First-principles data

According to DFT-HSE06, C13H16BNO2 (space group C2/c, no. 15) has a theoretical min. direct gap of 4.72 eV and a theoretical band gap in the presence of spin-orbit coupling of 4.69 eV.

At the DFT-HSE06 level, RbK2CeI6 (space group R3) shows a theoretical min. direct gap of 4.45 eV.

At the DFT-HSE06 level, Cd2NiPaO6 (space group C2/m, no. 12) shows a theoretical min. direct gap of 2.32 eV and a theoretical band gap in the presence of spin-orbit coupling of 2.08 eV.

At the DFT-HSE06 level, Ba2ZrTiS6 (space group R-3m) shows a theoretical min. direct gap of 0.65 eV, a theoretical band gap in the presence of spin-orbit coupling of 0.64 eV and a theoretical lowest direct energy gap with spin–orbit effects of 0.64 eV.

At the DFT-HSE06 level, Rb3UF7 (space group Cm, no. 8) shows a theoretical min. direct gap of 3.59 eV.

According to DFT-HSE06, Y6MgSn2S14 (space group P3, no. 143) has a theoretical min. direct gap of 2.85 eV, a theoretical band gap in the presence of spin-orbit coupling of 2.83 eV and a theoretical lowest direct energy gap with spin–orbit effects of 2.83 eV.

At the DFT-HSE06 level, Rb2ZnSbH (space group P21/m) shows a theoretical min. direct gap of 2.26 eV, a theoretical band gap in the presence of spin-orbit coupling of 2.22 eV and a theoretical lowest direct energy gap with spin–orbit effects of 2.22 eV.

At the DFT-HSE06 level, C30H16CuN6O2 (space group P-1, no. 2) shows a theoretical min. direct gap of 0.55 eV.

When Cs2PtI6 (Fm-3m) is measured, the optical gap is 1.3 eV (powder, UV-vis-NIR with integrating sphere). According to DFT-HSE06, Cs2PtI6 (space group Fm-3m, no. 225) has a theoretical min. direct gap of 1.18 eV, a theoretical band gap in the presence of spin-orbit coupling of 1.04 eV and a theoretical lowest direct energy gap with spin–orbit effects of 1.22 eV.

According to DFT-HSE06, Fr3NpF6 (space group C2/m) has a theoretical min. direct gap of 1.77 eV.

According to DFT-HSE06, Cs(NH3)2Cl (space group C2/c, no. 15) has a theoretical min. direct gap of 5.91 eV and a theoretical band gap in the presence of spin-orbit coupling of 5.90 eV.

At the DFT-HSE06 level, Na3NpTi2Te6 (space group C2/m, no. 12) shows a theoretical min. direct gap of 1.21 eV.